Calculated properties

HSE06 hybrid DFT run on Ba3Lu4O9 (space group No. 155) finished: theoretical direct band gap = 4.72 eV; vs expt.: Ba3Lu4O9 (R3): band gap 5.64 eV (powder, diffuse reflectance)
r2SCAN meta-GGA run on lautite (CuAsS) finished: energy cost of the most favourable interchange of two atoms of different species = 1.96 eV
the study of adsorption in the RPA (on RPBE's orbitals and structures) run on CsCl-type LiAg, (110) surface plane finished: RPA energy of atop CO relative to its most stable non-atop site = -0.24 eV
HSE06 hybrid DFT run on SrAlSiN3 (space group P21) finished: volume per atom = 12.2 Å3/atom
the study of adsorption in HSE06+D4 (starting from r²SCAN's structures) run on Ag2MgSiS4 (space group No. 31), (010) surface plane finished: O adsorption energy (HSE06+D4) = 1.45 eV, S adsorption energy (HSE06+D4) = 1.06 eV, HSE06+D4 adsorption energy difference (O minus S) = 0.385 eV
r2SCAN meta-GGA run on Cr3Pd13 (space group No. 38) finished: ρ = 10.80 g/cm³, decomposition energy ΔE_d (compound minus competing phases) = 11 meV per atom, cohesion energy = 4.09 eV/atom, N(E_F) = 1.26 per eV per atom
r2SCAN meta-GGA run on Sc2InN (space group P63/mmc), (10-12) surface finished: WF = 3.22 eV
r²SCAN+U run on Cu2NiTeO6 (space group I212121) finished: ρ = 6.24 g/cm³, decomposition energy ΔE_d (compound minus competing phases) = 15 meV per atom
RPBE run on Pr5Si3 (space group No. 140), (102) surface plane, slab: large finished: E_ads(H) from RPBE = -0.88 eV
r2SCAN meta-GGA run on Pr24Mg7Mo (space group No. 123) (remark: 4f levels left out) finished: theoretical energy gap = 0.00 eV
r2SCAN meta-GGA run on LuScSiO5 (space group No. 15) finished: formation energy from the elements = -3.60 eV/atom
optB86b-vdW run on ZrGe7F32 (space group I-43m) finished: net magnetic moment μ = 0.00 μB/atom